Calculated properties

When Rh substituting for Ir in IrAlF6 (space group R-3) (1 in 4) is calculated with HISS, the computed largest eigenvalue gap in the neighborhood of the Fermi level is 4.708 eV and the computed energy separation between the highest filled and lowest empty states is 4.708 eV.
When rutile SnO2 is calculated with r2SCANh, the computed largest eigenvalue gap in the neighborhood of the Fermi level is 2.695 eV and the computed energy separation between the highest filled and lowest empty states is 2.695 eV. In the lab, it shows a band gap of 3.6 eV (300 K, optical).
We ran HSE06 on a bromine-for-selenium substitution in potassium silver zirconium selenide KAg3ZrSe4 (space group P-43m) (1/16 substitution) and found that its computed largest eigenvalue gap in the neighborhood of the Fermi level is 1.893 eV and its computed energy separation between the highest filled and lowest empty states is 0.000 eV.
We ran AM05 on an oxygen-for-nitrogen substitution (site 2 of 4) in scandium indium nitride Sc5InN6 (space group Pmmm) (1/12 substitution) and found that its computed largest eigenvalue gap in the neighborhood of the Fermi level is 0.479 eV and its computed energy separation between the highest filled and lowest empty states is 0.000 eV.
When a neutral Hf interstitial in Li2CaHfF8 (space group I-4) (24-atom cell) is calculated with vdW-DF, the computed largest eigenvalue gap in the neighborhood of the Fermi level is 3.653 eV and the computed energy separation between the highest filled and lowest empty states is 0.619 eV.
We ran MS0 on a tellurium-for-selenium substitution in a sheet of Hf2S3Se (1/6 substitution) and found that its computed largest eigenvalue gap in the neighborhood of the Fermi level is 1.119 eV and its computed energy separation between the highest filled and lowest empty states is 1.119 eV.
We ran mTASK on an indium-for-gallium substitution (site 1 of 2) in gallium aluminum arsenide Ga2AlAs3 (space group C2221) (1/8 substitution) and found that its computed largest eigenvalue gap in the neighborhood of the Fermi level is 2.068 eV and its computed energy separation between the highest filled and lowest empty states is 2.068 eV.
When a neutral gallium vacancy in a sheet of rhodium gallium selenide RhGaSe3 (20 atoms per supercell) is calculated with r2SCAN, the computed largest eigenvalue gap in the neighborhood of the Fermi level is 0.450 eV and the computed energy separation between the highest filled and lowest empty states is 0.031 eV.